GGA-PBE gives Ta₃HfC₄ (Pm3̄m, no. 221) (+1% isotropic strain within the (111) plane) a lowest ω_opt(Γ) (< 0 if imaginary) of 140.3 1/cm.

MACE-MPA-0 (machine-learned potential) predicts that PtRuNa₄Sb₄ (C2/m, no. 12) has a lowest ω_opt(Γ) (< 0 if imaginary) of 42.21 1/cm.

PET-OMAD-S (machine-learned potential) predicts that TiMoN2 (P-3m1) (on the lattice of ZrMoN2) has a lowest ω_opt(Γ) (< 0 if imaginary) of 156.8 1/cm.

r²SCAN gives Pb2SeTe (P4mm) (-1% uniaxial strain along [001]) a lowest ω_opt(Γ) (< 0 if imaginary) of -42.64 1/cm.

GGA-PBE predicts that zinc-blende ZnS (F4̄3m, no. 216) (-2.4% axial strain in the [110] direction) has a lowest ω_opt(Γ) (< 0 if imaginary) of 262.8 1/cm, an average electronic part of the relative permittivity of 6.004 and a polarization-averaged long-wavelength refractive index of 2.450. In the lab, unstrained ZnS (F-43m) shows an electronic permittivity of 5.13 and a refractive index of 2.37 (at 589 nm).

MACE-MPA-0 (machine-learned potential) predicts that TiPbO₃ (Amm2, no. 38) has a lowest ω_opt(Γ) (< 0 if imaginary) of 60.27 1/cm.

GGA-PBE predicts that a 2D form of Sb₃GaSe₄Te₂ has a lowest ω_opt(Γ) (< 0 if imaginary) of 23.11 1/cm.

GGA-PBEsol predicts that stishovite (SiO₂) has a lowest ω_opt(Γ) (< 0 if imaginary) of 216.3 1/cm and an average electronic part of the relative permittivity of 3.486. When SiO2 (α-quartz, P3121) is measured, the electronic permittivity is 2.4.

PET-OMat-S (machine-learned potential) predicts that Fe2CoPd (P4/mmm) has a lowest ω_opt(Γ) (< 0 if imaginary) of 125.4 1/cm.

LDA gives SnZrPb₂O₆ (P4mm, no. 99) a lowest ω_opt(Γ) (< 0 if imaginary) of -83.41 1/cm.

Stillinger-Weber (force field) predicts that a 2D form of WSSe (ε_biax = -1.5% in plane) has a lowest ω_opt(Γ) (< 0 if imaginary) of 201.9 1/cm.

GGA-PBE gives Sn₃TiO₈ (Immm, no. 71) (-1.5% axial strain in the [100] direction) a lowest ω_opt(Γ) (< 0 if imaginary) of 98.70 1/cm.

MACE-MPA-0 (machine-learned potential) predicts that ZnMnTe₂ (P6̄m2, no. 187) has a lowest ω_opt(Γ) (< 0 if imaginary) of -96.23 1/cm.

r²SCAN+rVV10 predicts that FeCl₂ (R3̄m, no. 166) has a lowest ω_opt(Γ) (< 0 if imaginary) of 159.2 1/cm.

SevenNet-l3i5 (machine-learned potential) predicts that W₃V₂Nb (Cmmm, no. 65) has a lowest ω_opt(Γ) (< 0 if imaginary) of 44.97 1/cm.

SevenNet-0 (machine-learned potential) predicts that Pd₅Hf (F4̄3m, no. 216) has a lowest ω_opt(Γ) (< 0 if imaginary) of -61.00 1/cm.

Stillinger-Weber (force field) predicts that Cd3ZnSe4 (P-43m) has a lowest ω_opt(Γ) (< 0 if imaginary) of 103.7 1/cm.

SevenNet-l3i5 (machine-learned potential) gives ZnNa₄Te₂Cl₂ (I4/mmm, no. 139) a lowest ω_opt(Γ) (< 0 if imaginary) of -44.62 1/cm.

GGA-PBE gives SbGaN₂ (P4̄m2, no. 115) a lowest ω_opt(Γ) (< 0 if imaginary) of 116.7 1/cm.

revPBE predicts that cubic SnTe (-2% isotropic strain within the (110) plane) has a lowest ω_opt(Γ) (< 0 if imaginary) of -38.04 1/cm.

SevenNet-l3i5+D3(BJ) (machine-learned potential) gives InGaO3 (R-3) a lowest ω_opt(Γ) (< 0 if imaginary) of 130.7 1/cm.

GGA-PBEsol predicts that Si₅CGe₄ (Imm2, no. 44) has a lowest ω_opt(Γ) (< 0 if imaginary) of 69.98 1/cm.

SevenNet-l3i5 (machine-learned potential) predicts that ZrMo₂Si₂ (I4/mmm, no. 139) has a lowest ω_opt(Γ) (< 0 if imaginary) of 101.8 1/cm.

PET-OMat-S (machine-learned potential) gives TaHf₃Si₈ (C222, no. 21) a lowest ω_opt(Γ) (< 0 if imaginary) of 115.5 1/cm.